Simulation summary

When Zn2BaSi2O7 (Cmcm) is calculated with SCAN0, the calculated band gap is 6.24 eV. We ran HSE06 hybrid DFT on Ga2Pt4CdMg (Cmmm) and found that its calculated band gap is 0.00 eV. We ran rev-vdW-DF2 on Ti2ZrHfS4Se4 (C2/m) and found that its calculated band gap is 0.00 eV. We ran TPSS on ZnHgMgTe3 (Imm2) (+3.6% shear strain between [010] and [001]) and found that its calculated band gap is 0.81 eV. When MgMnW2O8 (P2) (spins parallel) is calculated with B1WC, the calculated band gap is 2.41 eV. When GaTe0.5Se0.5 (alloy, monoclinic, C2/m) is measured, the band gap is 1.8 eV (nanostructure, photoluminescence). When Ga2TeSe (P63mc) is calculated with evGW0@r2SCAN, the calculated band gap is 1.65 eV. When unstrained Ni0.3333TiS2 (alloy) is measured, the band gap is 0 eV (a metal, no gap). When Ti3NiS6 (R-3) (-1.5% uniaxial strain along [1-100]) is calculated with PBEsol+DMFT, the calculated band gap is 0.00 eV. We ran rev-vdW-DF2 on Ir6FeTi (P-6m2) (remark: not the ground state) and found that its calculated band gap is 0.00 eV.